MgPt6Pd in Fm-3m
functional: hybrid DFT (HSE06)
lowest q = 0 optical phonon frequency ν_opt (minus sign if imaginary): 94.40 cm-1

trigonal CrCdAlF6 in P312, on the lattice of CrCdInF6
functional: hybrid DFT (HSE06)
remark: without LO-TO splitting
top zone-centre optical mode: 499 cm-1

tetragonal Ti2Ni in I4/mcm
functional: hybrid DFT (HSE06)
remark: without LO-TO splitting
top zone-centre optical mode: 282 cm-1

hexagonal ZrAuAl in P63/mmc, +1.5% uniaxial strain along [11-20]
functional: HSEsol
calculated band-gap energy: 0.00 eV

rhombohedral WMoSi3C5 in R3m
functional: SG4
volume: 11.2 Å3/atom

rhombohedral LaNiCuGa in R3m
functional: DFT (PBEsol)
remark: without LO-TO splitting
top zone-centre optical mode: 237 cm-1

orthorhombic ordered Si0.5Sn0.5 in Fmmm, -0.8% biaxial strain in the (010) plane
functional: GFN1-xTB (tight binding)
remark: doubtful: it relaxed to a cell whose proportions differ from the given one's by over 8%
volume: 27.6 Å3/atom

wurtzite ZnTe, +5.4% shear strain between [1-100] and [11-20]
functional: hybrid DFT (HSE06)
calculated band-gap energy: 2.12 eV
experiment: ZnTe (P63mc): band gap 2.3 eV (nanostructure, micro-photoluminescence of single nanowires at room temperature)

tetragonal Hf2NbAg in P4/mmm
functional: DFT (r2SCAN)
calculated band-gap energy: 0.00 eV

2H-Ge, +3% shear strain between [0001] and [11-20]
functional: hybrid DFT (HSE06)
calculated band-gap energy: 0.27 eV

tetragonal ordered Cs0.5Rb0.5MgAs in P4mm
functional: DFT (r2SCAN)
ρ: 3.843 g/cm^3
average nearest-neighbor distance ⟨dNN⟩: 3.019 Å
length of lattice vector a: 4.617 Å
lattice parameter c: 8.448 Å
As-site bond length averaged over the 4 nearest neighbours: 2.723 Å

orthorhombic VNi in Cmmm, on the lattice of VRh
functional: HISS
remark: without LO-TO splitting
top zone-centre optical mode: 244 cm-1

Ni2GeO4 in Fd-3m, +2% biaxial strain in the (001) plane, other dimensions held
functional: mTASK
calculated band-gap energy: 2.74 eV

ZrV4W in F-43m
functional: HISS
volume: 14.8 Å3/atom

trigonal K3Ta2AsO9 in P-3m1
functional: evGW0@PBEsol
calculated minimum direct band gap: 4.893 eV

tetragonal ordered Zn0.5Hg0.5Se in P-4m2
functional: DFT (r2SCAN)
volume: 26.0 Å3/atom

Ca2Co3Cu in R-3m, on the lattice of Ca2Co3Au
functional: hybrid DFT (HSE06)
N(E) within ~0.2 eV of EF: 0.274 states/eV per atom
spin polarisation in the vicinity of the Fermi level: 4.71 %
largest single-site spin moment (m_max): 1.934 Bohr magnetons

orthorhombic KCO2H in Cmcm
functional: evGW0@r2SCAN
calculated minimum direct band gap: 8.783 eV

orthorhombic LaIBr2 in Cmc21, +2% uniaxial strain along [100]
functional: optB88-vdW
remark: without LO-TO splitting
top zone-centre optical mode: 157 cm-1

tetragonal ordered Mg0.5Hg0.5S in P-4m2
functional: DFT (PBEsol)
remark: doubtful
static εr: 12.1

cubic Mg6NPAs2 in Fm-3m
functional: DFT (PBEsol)
bulk elastic modulus: 71 GPa

tetragonal ordered AgAl0.5Ga0.5S2 in I-4
functional: DFT (r2SCAN)
ρ: 4.281 g/cm^3
average nearest-neighbor distance ⟨dNN⟩: 2.339 Å
length of lattice vector a: 5.745 Å
lattice parameter c: 10.36 Å
Ag-site bond length averaged over the 4 nearest neighbours: 2.561 Å

rhombohedral ordered Cd0.25Zn0.75Te in R3m, +4.5% uniaxial strain along [11-20]
functional: DFT (PBEsol)
remark: doubtful
relative permittivity εr (electronic contribution, averaged over directions): 9.285
directionally averaged long-wavelength refractive index: 3.047

rhombohedral SiCl3 in R-3
functional: HSE06+D3
volume: 31.6 Å3/atom